First-principles data

We ran PBE0@PBE on alumina (Al2O3) (R3m, rhombohedral) (-2% biaxial strain in the (0001) plane) and found that its calculated smallest direct gap is 6.798 eV. When unstrained Al2O3 (α (sapphire), R-3c) is measured, the band gap is 8.8 eV.
We ran GGA-PBE on the gallium aluminum phosphide GaAl4P5 (R3m, rhombohedral) (+2% biaxial strain in the (0001) plane) and found that its calculated smallest direct gap is 1.730 eV.
We ran GGA-PBEsol on the scandium bismuth aluminum oxide Sc2BiAl3O9 (Cmmm, orthorhombic) and found that its calculated smallest direct gap is 2.013 eV.
When spinel silicon nitride (+0.8% biaxial strain in the (110) plane) is calculated with HSE06@PBE, the calculated smallest direct gap is 4.603 eV. In the lab, unstrained Si3N4 (cubic spinel, Fd-3m) shows a band gap of 4.8 eV (powder, soft X-ray absorption and emission spectroscopy).
When rutile titanium dioxide (+3% biaxial strain in the (001) plane) is calculated with HSE06 hybrid DFT, the calculated smallest direct gap is 3.339 eV. When unstrained TiO2 (rutile, P42/mnm) is measured, the smallest direct gap is 3.2 eV.
When NaCl-type strontium selenide is calculated with GW (G₀W₀@PBEsol), the calculated smallest direct gap is 4.104 eV. As measured, it has a smallest direct gap of 4.47 eV (NaCl structure, 2 K, at X).
When B-tantalum pentoxide (+1.2% biaxial strain in the (001) plane) is calculated with HSE06@PBE, the calculated smallest direct gap is 5.131 eV. When unstrained Ta2O5 (Amm2) is measured, the band gap is 4.0 eV (powder, diffuse reflectance).
We ran HSE06@PBE on SnGeSb4Te8 (P1) (remark: doubtful: the step to a band edge, which was taken from another method's bands, may not hold here) and found that its calculated smallest direct gap is 0.395 eV.
We ran mBJ on the scandium lead bismuth oxide ScPb2BiO6 (P4/mmm, tetragonal) and found that its calculated smallest direct gap is 0.527 eV.
When cubic inverse perovskite Ca3GeO is calculated with HSE06 hybrid DFT, the calculated smallest direct gap is 0.555 eV. In experiments on Ca3GeO (Imma), the optical gap is 0.8 eV (from a Tauc plot for a direct gap, at room temperature, by diffuse reflectance, on a pressed powder).
When beta-silicon carbide is calculated with mBJ, the calculated smallest direct gap is 5.525 eV. Measurements on SiC (F-43m) find a smallest direct gap of 6.0 eV (3C, 298 K).
We ran HSE06 hybrid DFT on Se1 Te1 W1 (R3m, rhombohedral) and found that its calculated smallest direct gap is 1.915 eV.
When the cadmium scandium gallium carbide CdScGaC2 (P-4m2, tetragonal) (on the lattice of MgScGaC2) is calculated with DFT-LDA, the calculated smallest direct gap is 0.213 eV.
When vacancy-ordered double perovskite Cs2SnBr6 (Fm-3m) (on the lattice of Cs2SnCl6) is calculated with PW91, the calculated smallest direct gap is 1.123 eV.
When the barium strontium zirconium oxide BaSrZr2O6 (Amm2, orthorhombic) is calculated with PBE0@PBE, the calculated smallest direct gap is 6.118 eV.
We ran DFT-LDA on ilmenite-type zinc metatitanate and found that its calculated smallest direct gap is 3.044 eV. Experiment gives ZnTiO3 (R-3) a band gap of 3.1 eV.
When cubic perovskite cesium tin fluoride is calculated with HSE06@PBE, the calculated smallest direct gap is 2.222 eV.
We ran GGA-PBEsol on rock-salt sodium iodide (+1% biaxial strain in the (111) plane, other dimensions held) and found that its calculated smallest direct gap is 3.524 eV. As measured, unstrained NaI (Fm-3m) has a band gap of 5.9 eV (at an uncertain temperature).
When the strontium hafnium zirconium oxide Sr2HfZrO6 (Pmm2, orthorhombic) (at 6 GPa) is calculated with GGA-PBEsol, the calculated smallest direct gap is 3.765 eV.
We ran GGA-PBEsol on the cadmium zinc sulfide CdZnS2 (P3m1, trigonal) and found that its calculated smallest direct gap is 1.289 eV.
We ran PBE0@PBE on cubic SrZrO3 (Pm-3m) and found that its calculated smallest direct gap is 6.249 eV.
We ran GFN1-xTB (tight binding) on a 2D sheet of tungsten molybdenum sulfide WMoS4 (-1.5% uniaxial strain along a shortest lattice vector) and found that its calculated smallest direct gap is 1.839 eV.
When cubic zinc telluride is calculated with HSE06+D3(BJ), the calculated smallest direct gap is 2.281 eV. In experiments on it, the band gap is 2.26 eV (cubic, 300 K).
We ran HSE06@PBE on the barium strontium telluride Ba3SrTe4 (Pm-3m, cubic) and found that its calculated smallest direct gap is 2.182 eV.